Compound & Symmetry & Method & Result & lab value \\
\hline
gamma-CuI & F-43m & HSE06+D3 & highest phonon frequency as q → 0 including the nonanalytic term 160 cm^-1; ν$_{LO}$(Γ) 160 cm^-1 & zone-centre LO phonon 151 cm⁻¹ (zincblende, 40 K) \\
Ni$_{2}$MnGa & Fm$\bar{3}$m, no. 225 & PBE & lattice parameter a 5.804 angstrom & a = 5.81 Å (cubic Heusler (L21)) \\
paramelaconite (Cu$_{4}$O$_{3}$) & - & HSE06+D3 & formation enthalpy -0.5 eV per atom & - \\
SrIn2O4 & Pnma & PBE & formation enthalpy -1.9 eV per atom & - \\